Mn3Ge [Pm-3m, cubic] by MS2 → total magnetic moment per atom 1.5 μ_B/atom [experiment: Mn3Ge (D0_22, I4/mmm): saturation moment per atom 0.23 μB (298 K, composition Mn3.4Ge)]
Fe3O4 [Fd-3m, cubic], at 8 GPa by r2SCAN+rVV10 → total magnetic moment per atom 0.6 μ_B/atom [experiment: Fe3O4 (inverse spinel, Fd-3m) at ambient pressure: saturation moment per atom 0.581 μB (extrapolated to 0 K from magnetization above 120 K)]
AuAgZn2 [Fm-3m] by PET-MAD-S 1.6 (machine-learned potential) → volume 16 Å^3/atom [experiment: volume 15.60 Å³/atom (diffraction)]
InScN2 [P3m1, trigonal], on the lattice of InAlN2 by GW (G₀W₀@PBE) → calculated VBM–CBM gap 2.8 eV